| Crystal | Symmetry | Functional | Remark | Result | experiment |
|---|---|---|---|---|---|
| Zr3Ti2NiSb3 | P63/mcm | r2SCAN meta-GGA | - | magnetic moment per atom 0.00 μ_B/atom | - |
| hexagonal TiMoN2 | P63/mmc, no. 194 | r2SCAN meta-GGA | - | volume 9.7 Å³/atom | - |
| triclinic Co16Al15B | P-1, no. 2 | r2SCAN meta-GGA | - | maximum magnetic moment on an individual atom 0.61 μB; μ_0M_s 0.00 T; absolute spin polarisation at the Fermi level 0.00 % | - |
| orthorhombic MnAl2B | Cmcm, no. 63 | r2SCAN meta-GGA | - | maximum magnetic moment on an individual atom 1.10 μB; μ_0M_s 0.00 T; absolute spin polarisation at the Fermi level 0.00 %; energy of the lowest non-ferromagnetic order relative to the ferromagnetic state -50 meV per magnetic atom | - |
| triclinic Zn4GaAl5S12 | P1, no. 1 | HSE06 hybrid DFT | - | magnetic moment per atom 0.00 μ_B/atom | - |
| rhombohedral ScZrIrPtSb2 | R3m, no. 160 | HSE06 hybrid DFT | - | calculated band gap 1.56 eV | - |
| (10-10) trigonal ScZrBi2 surface | P-3m1, no. 164 | r2SCAN meta-GGA | on (10−10), N next to Sc and Zr, H to Zr | r2SCAN activation energy for dissociation of adsorbed NH3 1.02 eV; transition-state energy E_TS for dissociative adsorption of NH3 (r²SCAN) -0.18 eV; adsorption energy ΔE_ads of NH3 dissociated into neighboring fragments, calculated with r2SCAN -1.14 eV | - |
| NaFeO2 | Pmmn | r2SCAN+U+rVV10 | - | magnetic moment per atom 0.00 μ_B/atom | NaFeO2 (R-3m): saturation moment per atom 1.25 μB (in a saturating field, pulsed-field magnetization to 25 T) |